DFT results

* Cu4OS (P-43m), (110) surface, 6.4 Å film: PBEsol IP 5.27 eV
* Sn₂GeSi₃N₈ (Pm), Al_Si (site 3 of 3), 1 in every 6 substituted: PBE cell parameter a 8.145 Å, b lattice parameter 3.136 Å, unit-cell parameter c 8.175 Å, average distance from the dopant site to its 4 nearest neighbors 1.889 Å, relative change in mean atomic volume 2.325 %
* SnZnSe₂ (R3m), atomically thin sheet, 2L: PBE+D3(BJ) (remark: doubtful) IP 6.15 eV
* (110)-oriented NbW₄ surface (I4/mmm), 9.0 Å thick film: r2SCAN surface formation energy 3.29 J m⁻²
* Hf₅CP₃N (Cm): PET-OMat-S (machine-learned potential) enthalpy of formation -1.17 eV/atom
* YSc₂F₉ (P3̄m1): PBE static k value 7.8
* ordered In₀.₅Ga₀.₅S (R3m): LDA volume per atom 22.8 Å3/atom
* InGaAl₄N₆ (P3m1), neutral V_N (site 2 of 6), 36-atom supercell: PBEsol average outward displacement of the defect's nearest neighbors 0.017 Å, maximum host-atom displacement Δr_max 0.059 Å
* Rb₂SbCl₆, film, in (111) orientation,, t ≈ 12 Å, outermost Rb atoms replaced with Na: PBEsol density of states within about 0.2 eV of the Fermi energy 0.370 states/eV per atom
* NbW (Cmmm), (100) surface, 9.6 Å film: PBE work function Φ 3.79 eV
* ZrCl3 (P63/mcm), Hf substituting for Zr, 1 in 6: LDA (remark: doubtful) density of states within about 0.4 eV of the Fermi energy 0.294 states/eV per atom
* TaC, (001) film, about 13 Å thick: PBE cell parameter a 3.167 Å, mean nearest-neighbour distance 2.182 Å, height difference Δz between the highest and lowest atoms 11.32 Å
* InGaAsSb (R3m): PBEsol cell parameter a 4.316 Å, unit-cell parameter c 21.13 Å
* ordered Sn₀.₅Si₀.₅O₂ (C2): r2SCAN electron band mass 0.63 mₑ
* CdTeMoO₆ (P4̄2₁m), atomically thin sheet, 1-layer slab: PBE+D3(BJ) cleavage energy 0.52 J m⁻²
* PtPdS₄ (P2/m), atomically thin sheet, 1-layer slab: LDA EA 5.41 eV
* fcc gold: SevenNet-l3i5 (machine-learned potential) volume per atom 18.1 Å3/atom; vs observed: volume 16.88 Å³/atom (293 K, diffraction)
* Fe₃Pt₃Sb₂As (P6̄): PBE mass per unit volume 12.04 g/cm³, mean nearest-neighbour distance 2.624 Å, cell parameter a 7.558 Å, unit-cell parameter c 2.987 Å, average bond length from As to its 11 closest atoms 2.748 Å, average bond length from Sb to its 11 closest atoms 2.840 Å
* 6H-SiC (P63mc), neutral C vacancy (site 1 of 3), 48-atom cell: PBE average outward displacement of the defect's nearest neighbors 0.045 Å, maximum host-atom displacement Δr_max 0.069 Å
* MoSeTe (P6₃mc), Cl_Se, +1% biaxial strain in the (0001) plane, 1/8 doping: LDA substitution energy 0.40 eV
* 211 MAX phase Ti₂AlC, neutral V_Ti, 32-atom supercell: PW91 density of states within about 0.4 eV of the Fermi energy 0.536 states/eV per atom
* rock-salt BaSe (Fm-3m), (110) surface, 9.3 Å film: PBE (remark: doubtful: it includes the strain energy of another functional's geometry) surface formation energy 0.57 J m⁻²
* Sr2ZrMnO6 (P4/mmm): HSE06 (remark: not the ground state) magnetization M 0.30 Bohr magnetons per atom
* (101̄0)-oriented Sn₃PtTe₈ surface (P3̄m1), 7.4 Å thick film: r2SCAN calculated band gap Eg 0.00 eV